IrPdCuGa in F-43m, +1% biaxial strain in the (001) plane
functional: GGA-PBEsol
frequency of the lowest Γ-point optical mode (negative values denote imaginary frequencies): 140.7 cm⁻¹

N1 Re2 in P6₃/mmc
functional: HSE
average DOS within approximately ±0.2 eV of the Fermi level: 0.252 states/eV per atom

Ba2 O6 Sn1 Ti1 in Fm3̄m
functional: QSGW
calculated band-gap energy: 5.83 eV

Ca1 In2 O6 Sn1 in R3, under an applied pressure of 9 GPa
functional: HISS
frequency of the lowest Γ-point optical mode (negative values denote imaginary frequencies): 149.0 cm⁻¹

α-TeO₂ in P4₁2₁2, biaxially strained by -1% in the (110) plane
functional: HSE
calculated direct band gap: 4.184 eV
measured: unstrained TeO2 (alpha-TeO2 (paratellurite), P41212): smallest direct gap 3.79 eV (powder, diffuse reflectance spectroscopy)

Nb5 Ni1 in Cmmm, under an applied pressure of 10 GPa
functional: GGA-PBEsol
mean atomic volume: 15.6 Å³/atom
measured: Nb5 Ni1 (Fd-3m) at ambient pressure: volume 16.44 Å³/atom (diffraction)

La2 Ni1 Zn1 in Amm2
functional: SevenNet-l3i5 (machine-learned potential)
remark: doubtful: it relaxed to a cell whose proportions differ from the given one's by over 8%
incompressibility: 52 GPa

La3 O7 Ta1 in C222₁
functional: r²SCAN
frequency of the lowest Γ-point optical mode (negative values denote imaginary frequencies): 30.45 cm⁻¹
average high-frequency dielectric constant: 4.415
directionally averaged long-wavelength refractive index: 2.101

Al1 Co2 Cu1 in Fm3̄m
functional: GGA-PBEsol
total magnetic moment per atom: 0.30 μ_B/atom

Ga1 Hg1 S1 Te1 in P3̄m1
functional: r²SCAN+D3(BJ)
average DOS within approximately ±0.2 eV of the Fermi level: 0.229 states/eV per atom

In2 N3 Sc1 in P3̄m1, biaxially strained by -1.5% in the (0001) plane
functional: SOGGA
strain energy per atom: 7.690 meV atom⁻¹
mean in-plane stress σ_∥ (positive = tensile): -6.758 GPa

Pd4 Sn1 in Cmmm
functional: HSE
θ_D^el: 248.1 K

Br1 Cd1 Cl5 K1 Sb1 in P1
functional: HSE
calculated direct band gap: 4.226 eV

As1 Bi3 Te6 in R3m
functional: evGW0@r²SCAN
calculated direct band gap: 0.590 eV

H1 I2 Nd1 in P6₃/mmc, under +2.25% shear between [112̄0] and [0001]
functional: r²SCAN+D3(BJ)
remark: doubtful: the cell isn't fully relaxed
total magnetic moment per atom: 0.75 μ_B/atom

Ag1 Mg1 O6 Se2 in C2/m, -1.2% uniaxial deformation along [100]
functional: HSE
calculated band-gap energy: 0.00 eV

Pb3 S8 Sn1 in R3̄
functional: PET-OMat-S (machine-learned potential)
θ_D^el: 157.5 K

Ca1 Zn1 in Pm3̄m
functional: HSE
calculated band-gap energy: 0.00 eV

Ca4 F4 S1 Te1 in C2/m
functional: GGA-PBEsol
incompressibility: 44 GPa

Al2 Cu1 Pt3 in P4/mmm
functional: vdW-DF3-opt1
average DOS within approximately ±0.2 eV of the Fermi level: 0.291 states/eV per atom

trirutile MgTa₂O₆, biaxially strained by -1.5% in the (001) plane
functional: HSE
calculated band-gap energy: 4.53 eV
measured: MgTa2O6 (P42/mnm): optical gap 4.28 eV (at an unstated temperature, from the absorption edge in transmission, on a single crystal)

Al2 S3 in I4₁md
functional: r²SCAN
formation energy per atom: -1.25 eV atom⁻¹
measured: Al2 S3 (P61): formation enthalpy -724 kJ/mol (single crystal, 298 K)

SrCaHg2Sn2 in P3m1
functional: r²SCAN
average DOS within approximately ±0.2 eV of the Fermi level: 0.134 states/eV per atom
polycrystalline shear modulus in the Voigt-Reuss-Hill approximation: 27.49 GPa
Young's modulus E in the Hill approximation: 68.45 GPa
stiffness matrix element C11: 92.23 GPa
stiffness matrix element C12: 42.95 GPa
stiffness matrix element C13: 26.29 GPa

As2 S6 Ti1 in R3, biaxially strained by -0.75% in the (0001) plane
functional: HSE06+D3
mean atomic volume: 24.1 Å³/atom